Task: estimate the rSCAN result for hexagonal SiIn (P63mc).
Answer: formation energy 0.5 eV/atom

Q: What does TPSS give for a sheet of Ge2Bi2S5?
A: The calculated band gap is 0.8 eV.

Task: estimate the PBE result for hexagonal In2ScAlO6 (P-6m2).
Answer: volume 12 Å³/atom

Q: What does MACE-MPA-0 (machine-learned potential) give for monoclinic CrFeCo2N4 (Cm) (remark: without LO-TO splitting)?
A: The highest zone-center phonon is 457 cm-1.

Task: estimate the revPBE result for ZrTa2C3 (Immm).
Answer: density of states within about 0.4 eV of the Fermi level 0.288 states/eV per atom

Task: estimate the LDA result for monoclinic TaSnPt2Se8 (P2/m) (remark: doubtful: it includes the strain energy of another functional's geometry).
Answer: formation energy -0.4 eV/atom

Task: estimate the PBE0@PBE result for HfZr3O8 (P1).
Answer: calculated band gap 6.3 eV

Task: estimate the PBEsol result for PtNiGeSi (Pm) (-2% biaxial strain in the (100) plane) (remark: doubtful).
Answer: energy relative to the unstrained cell 9.439 meV/atom

Q: What does r2SCAN give for SnGe4Te5 (Cm) (+2.4% biaxial strain in the (001) plane)?
A: The volume is 30 Å³/atom.

Task: estimate the GFN1-xTB (tight binding) result for β-Ga2O3 (C2/m) ((001)-plane biaxial strain: +2%).
Answer: energy relative to the unstrained cell 6.851 meV/atom and mean in-plane stress, positive in tension 4.772 GPa

Q: What does r2SCAN give for InCr2SbO8 (C2/c)?
A: The largest spin moment on one atom is 2.130 μB.

Q: What does HSE06@PBE give for rhombohedral Tl3AsSe3 (R3m) ((10-10)-plane biaxial strain: +1%)?
A: The calculated band gap is 1.5 eV.
Measurements on unstrained Tl3AsSe3 (R3m) find a band gap of 1.3 eV.

Q: What does PBE give for trigonal GaAl2As3 (P3m1) (in the GaAl2P3 lattice)?
A: The calculated smallest direct gap is 1.631 eV.

Q: What does PET-OMat-S (machine-learned potential) give for monoclinic ordered Mg0.125Zn0.875O (Pm) (uniaxial strain ε = +1.6% along [010])?
A: The volume is 12 Å³/atom.

Q: What does PET-OMat-S (machine-learned potential) give for spinel CdCr2S4 (Fd-3m) (+2.25% (001) biaxial strain, out-of-plane dimension fixed)?
A: The lowest optical phonon at the zone centre (negative if imaginary) is 77.42 cm⁻¹.

Q: What does rSCAN give for FeB-type ZrSi (remark: doubtful: it includes the strain energy of another functional's geometry)?
A: The formation energy is -1.0 eV/atom.
In the lab, ZrSi (Pnma) shows a formation enthalpy of -37 kcal/mol (FeB type, 298 K).

Task: estimate the rVV10 result for monoclinic Ru2Rh (C2/c) (uniaxial strain ε = +1.2% along [001]).
Answer: density of states within about 0.2 eV of the Fermi level 0.901 states/eV per atom

Q: What does PBEsol give for orthorhombic Mn2Fe3Co7 (Fmmm) (remark: doubtful)?
A: The magnetic moment is 0.7 μB/atom.

Task: estimate the PET-OMat-S (machine-learned potential) result for orthorhombic MnFePdNi9 (Amm2).
Answer: formation energy -0.1 eV/atom

Task: estimate the MACE-MPA-0 (machine-learned potential) result for rhombohedral Zr3Si3N8 (R3) ((0001)-plane biaxial strain: -3%).
Answer: volume 11 Å³/atom

Q: What does PBE+D3(BJ) give for hexagonal ordered W0.5Mo0.5S2 (P-6m2)?
A: The lattice constant a is 3.151 Å, the lattice constant c is 12.10 Å, the density is 6.509 g/cm³ and the mean distance to the nearest neighbour is 2.403 Å.

Task: estimate the PBE result for Fe3Co2Ni (P2/m) (+1% biaxial strain in the (100) plane).
Answer: density of states within about 0.4 eV of the Fermi level 0.887 states/eV per atom, spin polarisation near the Fermi level -64.72 %, largest spin moment on one atom 2.781 μB, energy relative to the unstrained cell 2.137 meV/atom and mean in-plane stress, positive in tension 3.132 GPa

Task: estimate the PBEsol result for orthorhombic ordered In0.6Al0.4P (Imm2).
Answer: electron effective mass 0.12 m_e

Q: What does LDA give for tetragonal CaSnCl4 (P4/nmm) (external pressure of 3 GPa)?
A: The electron effective mass is 0.51 m_e.

Q: What does PBE0@PBE give for rhombohedral Li2NbAsO6 (R3)?
A: The calculated smallest direct gap is 5.414 eV.

Task: estimate the PBE+D3 result for trigonal ordered AlTe0.5Se0.25S0.25 (P3m1).
Answer: formation energy -0.5 eV/atom

Task: estimate the PBEsol result for monoclinic Cu2CdSnO4 (C2/m) ((001)-plane biaxial strain: -2%).
Answer: lattice constant a 11.53 Å, lattice constant b 3.193 Å, lattice constant c 5.991 Å, density 6.413 g/cm³, mean distance to the nearest neighbour 1.897 Å and shortest distance from O to its first shell of neighbours 1.811 Å

Q: What does PBE give for monoclinic CoNi2Cu (C2/m) ((001)-plane biaxial strain: +1%)?
A: The density of states within about 0.2 eV of the Fermi level is 1.041 states/eV per atom, the mean Fermi velocity is 2.665 10⁵ m/s, the spin polarisation near the Fermi level is -66.71 % and the largest spin moment on one atom is 1.709 μB.

Q: What does HSE06@PBE give for monoclinic MgZn2O3 (Cm) (ordered, space group Cm, 44% unlike pairs)?
A: The calculated band gap is 3.3 eV.
Experimentally, MgZn2O3 (alloy, P63mc) has a band gap of 3.99 eV (film, optical transmission).

Q: What does PBE give for monoclinic Ca11Zn4Fe2As12 (C2/m)?
A: The largest spin moment on one atom is 2.760 μB.

Q: What does PBEsol give for orthorhombic OsSnO (Pmn21) ((001)-plane biaxial strain: +2.4%)?
A: The volume is 16 Å³/atom.

Task: estimate the r2SCAN result for monoclinic ordered Ge0.25Si0.75 (C2/m) (external pressure of 1 GPa).
Answer: lattice constant a 12.83 Å, lattice constant b 3.872 Å, lattice constant c 6.697 Å, density 3.180 g/cm³, mean distance to the nearest neighbour 2.353 Å and shortest distance from Ge to its first shell of neighbours 2.378 Å